| crystal | space group | experiment | theory | average volume per atom [Å³/atom] |
|---|---|---|---|---|
| BiTaO4 | C2/c | BiTaO4 (Pnna): volume = 13.72 Å³/atom (diffraction) | r²SCAN | 13.2 |
| CoTi2 | Fd-3m, cubic | - | r²SCAN | 14.6 |
| Ba3In2P4 | C2/c, monoclinic | - | PBE | 30.7 |
| BaCuF4 | I4/mcm, tetragonal | BaCuF4 (Cmc21): volume = 14.46 Å³/atom (diffraction) | r2SCAN+rVV10 | 16.1 |
| N4Nb2Zr | P4/mmm, tetragonal | - | r²SCAN | 12.1 |
| LaPbPt | P63/mmc, hexagonal | - | r²SCAN | 25.4 |
| MoRe2Se4 | P-1, triclinic | - | r²SCAN | 21.7 |
| F2OPu | P63/mmc, hexagonal | - | r2SCAN+rVV10 | 11.8 |